Simulation summary

r2SCAN gives TiPd₂Al₃ [No. 123] a net magnetic moment μ of 0.0 Bohr magnetons per atom.
Measurements on AlBO3 (R-3c) find a volume of 7.91 Å³/atom (diffraction). r2SCAN gives calcite-type AlBO₃ [No. 167] a mean atomic volume of 8 Å³ per atom.
r²SCAN+U gives Mn5O8(OH)2 [Cm] a ρ_calc of 4.79 g/cm3 and a decomposition energy ΔEd (compound minus competing phases) of 3 meV/atom.
HSE06 gives Cs₂Cd₆Te₇ [No. 147] a calculated band gap of 2.1 eV.
PBE gives Gd2Co6Ni9Rh2 [R-3m] a heat of formation of -0.1 eV atom⁻¹.
PBE predicts that LiBiS2 [P3m1] has a ρ_calc of 4.87 g/cm3, a decomposition energy ΔEd (compound minus competing phases) of -20 meV/atom and an E_coh of 3.32 eV atom⁻¹.
PBE predicts that Ti₃NbSn₂B₄ [No. 187] has a mean atomic volume of 13 Å³ per atom.
PBE predicts that CuP2O6 [I4122] has a largest site-resolved magnetic moment of 0.66 Bohr magnetons, a μ0M of 0.05 T and an energy gain of the FM state over the most stable alternative spin configuration of -0.1 meV per magnetic atom.
r²SCAN+U predicts that Fe₃O₂F₅ [No. 20] has a heat of formation of -2.3 eV atom⁻¹.
LDA gives HfOsSi [F-43m] a heat of formation of -0.3 eV atom⁻¹.
In experiments on LiBO2 (P21/c), the formation enthalpy is -1032.2 kJ/mol (298.15 K). r2SCAN gives LiBO2 [R-3] a heat of formation of -2.5 eV atom⁻¹.
HSE06 gives SbSeI [Pnma] a calculated Eg^dir of 2.02 eV.
r²SCAN+D3 predicts that PNH₃Br₃ [No. 8] has a calculated band gap of 2.6 eV.
HSE06 predicts that Sr₂AgZn₂P₃ [No. 194] has a calculated band gap of 0.2 eV.
PBE predicts that BaEuO₂ [No. 227] has a largest site-resolved magnetic moment of 6.52 Bohr magnetons, a μ0M of 1.08 T, a magnitude of the spin polarization at the Fermi level of 87 % and an energy gain of the FM state over the most stable alternative spin configuration of 13 meV per magnetic atom.
PBE predicts that KInTe2 [I-42d] has a ρ_calc of 3.97 g/cm3, a decomposition energy ΔEd (compound minus competing phases) of 36 meV/atom and an E_coh of 2.67 eV atom⁻¹.
PBE predicts that KFeO3 [Fd-3m] has a mean atomic volume of 13 Å³ per atom.
PBEsol+DMFT at 600 K with a fixed double counting gives CoNi₁₄In₇ [No. 12] (double counting: fixed, kelvin: 600) a minimum of the magnetic-ion character at the VBM and at the CBM (DMFT, 0 if gapless or if the gap is set by a wide band) of 0.0 %.
r2SCAN gives CaLu₄Au₅ [No. 63] an incompressibility of 86 GPa.
Measurements on MnTe (F-43m) find a Young's modulus of 34 GPa (film, nanoindentation on the). r²SCAN+rVV10 gives zinc-blende MnTe a shear elastic modulus of 12 GPa and a Young's modulus of 32 GPa.
As measured, FeN (F-43m) has a volume of 9.99 Å³/atom (diffraction). PBE gives wurtzite FeN [No. 186] a mean atomic volume of 9 Å³ per atom.
r2SCAN gives Li₉Mn₄Ti₃O₁₆ [No. 1] (remark: the magnetic order is undecided) a net magnetic moment μ of 0.5 Bohr magnetons per atom.
r²SCAN+rVV10 predicts that RbC8 [Fddd] has a shear elastic modulus of 75 GPa and a Young's modulus of 183 GPa.
r²SCAN+U+rVV10 predicts that KMnO₂ [No. 31] has a net magnetic moment μ of 0.0 Bohr magnetons per atom.
r2SCAN predicts that PtAu₅In₄ [No. 156] (spin polarisation off) has a mean atomic volume of 21 Å³ per atom.
r²SCAN+rVV10 predicts that Cs₂MnCrO₄ [No. 82] has a net magnetic moment μ of 0.4 Bohr magnetons per atom.
r2SCAN predicts that Mn4PbSb3 [Cmcm] has a mean atomic volume of 22 Å³ per atom.
HSE06 gives cubic double perovskite Sr₂CrMoO₆ a net magnetic moment μ of 0.0 Bohr magnetons per atom.
r²SCAN+rVV10 predicts that Ca₂Zn₂P₂Te [No. 166] has a net magnetic moment μ of 0.0 Bohr magnetons per atom.
LDA gives NbCoAs [Pnma] (compare: mixture) a DFT-LDA atomic volume of 13.32 Å³ per atom, a LDA-calculated formation enthalpy ΔHf at 0 K of -0.640 eV atom⁻¹ and a largest atomic magnetic moment in the local density approximation of 0.00 Bohr magnetons.
r2SCAN gives LuScRuCu [No. 129] a mean atomic volume of 18 Å³ per atom.
r²SCAN+U gives NaCrW₂O₈ [No. 13] a mean atomic volume of 12 Å³ per atom.